Simulation summary

PBEsol run on trigonal HfNbCN (space group P3m1) finished: average volume per atom = 11 Å³ per atom
PBEsol run on monoclinic Mo2Ru3Co (space group Cm) finished: average volume per atom = 13 Å³ per atom
SevenNet-l3i5 (machine-learned potential) run on monoclinic WNi5PtCu5 (space group Cm) finished: average volume per atom = 12 Å³ per atom
PBEsol+D3(BJ) run on hexagonal SrZnSi (space group P-6m2) finished: average volume per atom = 22 Å³ per atom
PET-OMAD-S (machine-learned potential) run on Na3LiH4Se4 (space group P2) finished: average volume per atom = 23 Å³ per atom
HSE06 run on monoclinic CuIrS2 (space group P2/m) finished: average volume per atom = 17 Å³ per atom
r2SCAN run on orthorhombic BeCdSe2 (space group Pmc21) finished: average volume per atom = 22 Å³ per atom
PET-OMat-S (machine-learned potential) run on monoclinic BaAg2SiS2Te2 (space group C2) finished: average volume per atom = 29 Å³ per atom
PBEsol run on tetragonal FeCu4Pd4 (space group I4/mmm) finished: average volume per atom = 13 Å³ per atom
PBEsol run on monoclinic Mn2CoPd8 (space group C2/m) finished: average volume per atom = 14 Å³ per atom
PET-OMAD-S (machine-learned potential) run on BaPtGe3 (space group I4mm) finished: average volume per atom = 21 Å³ per atom; vs expt.: volume 21.31 Å³/atom (293 K, diffraction)
r2SCAN run on Zn2Pt3Si (space group R-3m) finished: average volume per atom = 15 Å³ per atom
OFR2 run on tetragonal AgRa2ReS2O4 (space group I4/mmm) finished: average volume per atom = 19 Å³ per atom
PET-MAD-S 1.6 (machine-learned potential) run on orthorhombic K2TlInAu4I8 (space group P222) finished: average volume per atom = 39 Å³ per atom
PBEsol run on rhombohedral MgRh4Zn3 (space group R-3m) finished: average volume per atom = 13 Å³ per atom
SG4 run on tetragonal Ba2Sr2S3O (space group I4/mmm) finished: average volume per atom = 27 Å³ per atom
r2SCAN run on A15 V3Pt (space group Pm-3n) finished: average volume per atom = 14 Å³ per atom; vs expt.: volume 13.89 Å³/atom (diffraction)
r2SCAN run on AuAlSeS (space group Cm) finished: average volume per atom = 21 Å³ per atom
PBEsol run on monoclinic In5NAs3Sb (space group Cm) finished: average volume per atom = 26 Å³ per atom
MACE-MPA-0+D3(BJ) (machine-learned potential) run on monoclinic Ba5Bi2O2 (space group C2/m) finished: average volume per atom = 35 Å³ per atom
SevenNet-0 (machine-learned potential) run on Hf3Ru2Ni (space group P4/mmm) finished: average volume per atom = 17 Å³ per atom
PBEsol run on orthorhombic YIrGe (space group Pnma) finished: average volume per atom = 18 Å³ per atom
PBEsol run on orthorhombic V2WGe6 (space group C222) finished: average volume per atom = 14 Å³ per atom
SevenNet-0 (machine-learned potential) run on monoclinic SrTeO4 (space group C2/c) finished: average volume per atom = 15 Å³ per atom; vs expt.: SrTeO4 (Pbcn): volume 15.40 Å³/atom (295 K, diffraction)